According to r²SCAN, tetragonal BaTeSe2 in P4mm has a volume of 31.9 Å³ per atom.
According to AM05, cubic LaYAgZn in F-43m has a volume of 24.2 Å³ per atom.
At the SCAN+rVV10 level, trigonal BaMgNa2V2O8 in P-3 shows a volume of 13.0 Å³ per atom.
According to r²SCAN, rhombohedral HfTiWC2 in R3m has a volume of 12.5 Å³ per atom.
At the SOGGA level, monoclinic Mo2WRuCN in C2 shows a volume of 11.7 Å³ per atom.
According to HSE06, rhombohedral Cd2HgZn2Te5 in R3m has a volume of 32.8 Å³ per atom.
According to MS-PBEl, tetragonal LaCuSb in I41md has a volume of 24.5 Å³ per atom.
According to PBEsol, β-GaN ((110) in-plane biaxial strain of +1%) has a volume of 11.6 Å³ per atom. Experiment gives unstrained GaN (P63mc) a volume of 11.52 Å³/atom (diffraction).
According to HSE06, monoclinic Na2Li2Zn2Se3S in Cm has a volume of 20.5 Å³ per atom.
At the LDA level, cubic ordered Mg0.75Zn0.25O in Pm-3m (under 10 GPa) shows a volume of 8.7 Å³ per atom.
According to PBEsol, SrAlInSnO6 in R3 has a volume of 12.2 Å³ per atom.
According to PBEsol, tetragonal CaMg2Zn3 in P4/mmm has a volume of 19.2 Å³ per atom.
According to PBEsol, tetragonal CaCuTeF in P4/nmm has a volume of 18.2 Å³ per atom.
At the PBEsol level, trigonal ordered In0.75Al0.25As in P3m1 ((0001) in-plane biaxial strain of +1.5%) shows a volume of 27.4 Å³ per atom.
According to PBEsol, monoclinic Ta5Co in P2/m has a volume of 16.4 Å³ per atom.
At the HSE06 level, In4BiSb2Se in I-42m (-1% biaxial strain in the (100) plane) shows a volume of 35.6 Å³ per atom.
According to SevenNet-l3i5 (machine-learned potential), tetragonal BaPtIn3 in I4mm has a volume of 27.9 Å³ per atom.
According to PBEsol, BaSrAu4 in Immm has a volume of 25.9 Å³ per atom.
According to r²SCAN+D3(BJ)-ATM, trigonal HfSi2C3 in P3m1 has a volume of 12.0 Å³ per atom.
According to r²SCAN, tetragonal Fr2BaCl4 in I4/mmm has a volume of 45.3 Å³ per atom.
At the PBEsol level, tetragonal PtNiSi in P4/nmm shows a volume of 12.5 Å³ per atom.
At the HSE06 level, tetragonal K2InF5 in P4/mmm shows a volume of 20.3 Å³ per atom.
At the vdW-DF3-opt2 level, orthorhombic HgZnSeTe in I212121 (under 8 GPa) shows a volume of 25.5 Å³ per atom.
At the HSE06 level, trigonal Zn2C in P-3m1 shows a volume of 13.7 Å³ per atom.
At the PET-OMAD-S (machine-learned potential) level, xenotime-type LuPO4 shows a volume of 11.7 Å³ per atom. Experiment gives it a volume of 11.45 Å³/atom (diffraction).
According to PET-OMAD-S (machine-learned potential), monoclinic Zn3AsBrCl2 in Pm has a volume of 25.2 Å³ per atom.
According to r²SCAN+SOC, Mg6Pd2Al in P-3m1 has a volume of 18.0 Å³ per atom.
According to r²SCAN+D4, orthorhombic Sr2OI2 in Ibam ((100) in-plane biaxial strain of +1%) has a volume of 31.8 Å³ per atom. When unstrained Sr2OI2 (Ibam) is measured, the volume is 31.09 Å³/atom (173 K, diffraction).
According to rVV10, monoclinic Hf2TiSe4S2 in C2/m has a volume of 23.8 Å³ per atom.
At the r²SCAN-L level, Ba2MgSb2 in P-3m1 shows a volume of 39.2 Å³ per atom.
At the OFR2 level, trigonal TaSi4C5 in P3m1 shows a volume of 11.2 Å³ per atom.
At the r²SCAN level, orthorhombic WCrMo in Fmm2 shows a volume of 14.4 Å³ per atom.